DFT results

DFT (r2SCAN) gives NiMoP (space group P-62m, hexagonal) a shear modulus of 101 GPa and a Young's modulus E of 267 GPa.

DFT (PBE) predicts that Cu3Zr2Mg (space group P-3m1, trigonal) has a shear modulus of 37.9 GPa.

r2SCAN+rVV10 predicts that MnUF6 (space group R-3) has a shear modulus of 14 GPa and a Young's modulus E of 35 GPa.

DFT (r2SCAN) gives Ga4Ir2Li (space group P4/mmm, tetragonal) a shear modulus of 38.1 GPa and a Young's modulus E of 105 GPa.

DFT (r2SCAN) predicts that Cu2LiSi (space group Fm-3m, cubic) has a shear modulus of 63 GPa and a Young's modulus E of 161 GPa.

DFT (r2SCAN) predicts that LuB3O6 (space group R3, rhombohedral) has a shear modulus of 85 GPa and a Young's modulus E of 222 GPa.

DFT (r2SCAN) gives FeLa2N3 (space group Immm, orthorhombic) a shear modulus of 84 GPa and a Young's modulus E of 214 GPa.

DFT (r2SCAN) gives AlPd2Si (space group P2_1, monoclinic) a shear modulus of 53 GPa and a Young's modulus E of 144 GPa.

r2SCAN+rVV10 predicts that In2AuCuTe4 (space group P-42_1m, tetragonal) has a shear modulus of 14.6 GPa and a Young's modulus E of 38.5 GPa.

DFT (r2SCAN) predicts that TiBH (space group R-3m, rhombohedral) has a shear modulus of 158 GPa and a Young's modulus E of 377 GPa.

DFT (r2SCAN) gives Ti3ZnGa2Al4 (space group Cmmm) a shear modulus of 83 GPa and a Young's modulus E of 201 GPa.

DFT (r2SCAN) predicts that Os4CeB4 (space group P4_2/n, tetragonal) has a shear modulus of 132 GPa and a Young's modulus E of 341 GPa.

DFT (r2SCAN) predicts that CdNaP (space group P6_3/mmc, hexagonal) has a shear modulus of 21 GPa and a Young's modulus E of 52 GPa.

DFT (r2SCAN) gives Li2Si2S5 (space group I-4, tetragonal) a shear modulus of 6.6 GPa and a Young's modulus E of 14 GPa.

As measured, V2Ta (Fd-3m) has a shear modulus of 47.8 GPa (10 K, resonant ultrasound spectroscopy). As measured, V2Ta (alloy, Im-3m) has a Young's modulus of 143.8 GPa (295 K, resonant ultrasound spectroscopy). DFT (PBE) predicts that C15 Laves phase V2Ta has a shear modulus of 34.4 GPa and a Young's modulus E of 97 GPa.

r2SCAN+rVV10 predicts that full-Heusler SnHgBa2 has a shear modulus of 20 GPa and a Young's modulus E of 49 GPa.

DFT (r2SCAN) predicts that TcP (space group Pnma, orthorhombic) has a shear modulus of 117 GPa and a Young's modulus E of 301 GPa.

DFT (r2SCAN) gives LiCo(CO3)2 (space group R-3) a shear modulus of 65 GPa and a Young's modulus E of 159 GPa.

DFT (r2SCAN) predicts that IrRuHf2 (space group Fm-3m, cubic) has a shear modulus of 60 GPa and a Young's modulus E of 163 GPa.

DFT (PBE) predicts that Al2MgB6 (space group P6/mmm, hexagonal) (spin polarization neglected) has a shear modulus of 128 GPa and a Young's modulus E of 310 GPa.

DFT (r2SCAN) gives LaSBr (space group P2_1/c, monoclinic) a shear modulus of 18 GPa and a Young's modulus E of 47 GPa.

DFT (r2SCAN) gives FeSi-type GaPd a shear modulus of 57 GPa and a Young's modulus E of 150 GPa.

DFT (r2SCAN) gives Ba2SiP4 (space group I-42d, tetragonal) a shear modulus of 31 GPa and a Young's modulus E of 77 GPa.

DFT (r2SCAN) predicts that Ga3CuPd2Zr3 (space group P-62m, hexagonal) has a shear modulus of 45.3 GPa and a Young's modulus E of 123 GPa.

DFT (PBE) gives RbNa2AuO2 (space group Pnnm) a shear modulus of 17.2 GPa and a Young's modulus E of 43 GPa.

r2SCAN+rVV10 predicts that SrV2O6 (space group Cmce) has a shear modulus of 17 GPa and a Young's modulus E of 41 GPa.

DFT (r2SCAN) gives VHfSi (space group P4/nmm, tetragonal) a shear modulus of 80 GPa and a Young's modulus E of 207 GPa.

DFT (r2SCAN) predicts that Ti4B4O (space group Pmmm) (no spin) has a shear modulus of 168 GPa and a Young's modulus E of 408 GPa.

DFT (r2SCAN) predicts that InCu4Sc (space group F-43m, cubic) has a shear modulus of 68 GPa and a Young's modulus E of 173 GPa.

DFT (r2SCAN) gives Ti2TcSi6 (space group C222) a shear modulus of 143.8 GPa and a Young's modulus E of 338 GPa.

r2SCAN+rVV10 predicts that NiBaSi2O6 (space group I4/mmm, tetragonal) has a shear modulus of 40 GPa and a Young's modulus E of 105 GPa.

DFT (r2SCAN) predicts that Sn2IrLi2 (space group I4_1/amd, tetragonal) has a shear modulus of 29 GPa and a Young's modulus E of 76 GPa.